1. cubic WO3: HSE06@PBE calculated smallest direct gap 3.176 eV [expt.: WO3 (P21/c): smallest direct gap 3.5 eV (direct optical gap, photoelectrochemical)]
2. In3GaP4 (space group Pmm2), -1.5% biaxial strain in the (001) plane: DFT (PBEsol) lattice constant a 4.012 Å, lattice constant b 8.041 Å, lattice constant c 5.857 Å, density 4.728 g/cm³, mean distance to the nearest neighbour 2.440 Å, shortest distance from In to its first shell of neighbours 2.516 Å
3. B2 NiAl (space group Pm-3m), -1% [111] uniaxial strain: PET-OMAD-S (machine-learned potential) volume 11.7 Å³ per atom [expt.: unstrained NiAl (Pm-3m): volume 11.96 Å³/atom (diffraction)]
4. Al3P2As (space group P3m1), -0.5% uniaxial strain along [0001]: DFT (PBE) lowest optical phonon at the zone centre (negative if imaginary) 53.69 cm⁻¹, mean electronic relative permittivity 8.578
5. InP: DFT (PBEsol) volume 25.4 Å³ per atom [expt.: volume 25.27 Å³/atom (diffraction)]
6. TiBiCo2O6 (space group R3): DFT (PBE) net magnetic moment 0.30 μB per atom
7. V2SiN (space group P4/mmm): PET-OMat-S (machine-learned potential) (remark: not the ground state) lowest optical phonon at the zone centre (negative if imaginary) -293.4 cm⁻¹
8. fluorite-type SrCl2: DFT (PBEsol) bulk modulus 39 GPa [expt.: bulk modulus 32.83 GPa (fluorite, 300 K, isothermal, from single-crystal constants, pulse ultrasonic elastic constants)]